Computed values

When YLa3Te6 (R-3c) is calculated with r2SCAN+rVV10, the net magnetic moment μ is 0.00 μ_B/atom. We ran DFT-HSE06 on Cs2GeI6 (Fm-3m) and found that its net magnetic moment μ is 0.00 μ_B/atom. When Cs2CoSiO4 (Cmc21) is calculated with r2SCAN+U, the net magnetic moment μ is 0.00 μ_B/atom. When SnAgF8 (C2/m) is calculated with DFT-PBE, the net magnetic moment μ is 0.00 μ_B/atom. When ZrTa3Nb2N3 (Cm) is calculated with DFT-PBE, the net magnetic moment μ is 0.00 μ_B/atom. We ran DFT-PBE on GeSi3Te6 (R-3m) and found that its net magnetic moment μ is 0.00 μ_B/atom. When NbTiAs (I4/mmm) is calculated with DFT-r2SCAN, the net magnetic moment μ is 0.00 μ_B/atom. When TaInHg2O6 (P21/c) is calculated with DFT-HSE06, the net magnetic moment μ is 0.00 μ_B/atom. We ran DFT-r2SCAN on Re2MoV (Fm-3m) and found that its net magnetic moment μ is 0.07 μ_B/atom. When Fe3S4 (Fd-3m) is calculated with DFT-PBE, the net magnetic moment μ is 0.29 μ_B/atom. When it is measured, the saturation moment per atom is 0.5343 μB (powder, 5 K, magnetometry). When HoHg2 (P6/mmm) is calculated with DFT-PBEsol (remark: 4f moments left out), the net magnetic moment μ is 0.00 μ_B/atom. We ran r2SCAN+rVV10 on GeTa2Te4 (P2/m) and found that its net magnetic moment μ is 0.00 μ_B/atom. When ThFeO3F2 (C2/c) is calculated with DFT-r2SCAN, the net magnetic moment μ is 0.00 μ_B/atom. We ran r2SCAN+rVV10 on AlTlBr4 (Pnna) and found that its net magnetic moment μ is 0.00 μ_B/atom. When ZrAmLi4N4 (P-3m1) is calculated with DFT-r2SCAN, the net magnetic moment μ is 0.50 μ_B/atom. When HfCaSr3O6 (R-3c) is calculated with DFT-r2SCAN, the net magnetic moment μ is 0.00 μ_B/atom. When Si2O13S3 (R-3c) is calculated with DFT-r2SCAN, the net magnetic moment μ is 0.00 μ_B/atom. When PrKSiS4 (P21) is calculated with HSEsol (remark: 4f moments left out), the net magnetic moment μ is 0.00 μ_B/atom. We ran DFT-r2SCAN on B2 CoAl (Pm-3m) and found that its net magnetic moment μ is 0.00 μ_B/atom. We ran DFT-PBE on NiLaP (I41md) and found that its net magnetic moment μ is 0.00 μ_B/atom. We ran DFT-r2SCAN on Mn2MgCa2P2O2 (I4/mmm) and found that its net magnetic moment μ is 0.00 μ_B/atom. We ran DFT-HSE06 on Y2O2Te (I4/mmm) and found that its net magnetic moment μ is 0.00 μ_B/atom. When NaGaSn2 (C2221) is calculated with DFT-r2SCAN, the net magnetic moment μ is 0.00 μ_B/atom. When ZnCdGeS4 (I-4) is calculated with DFT-HSE06, the net magnetic moment μ is 0.00 μ_B/atom.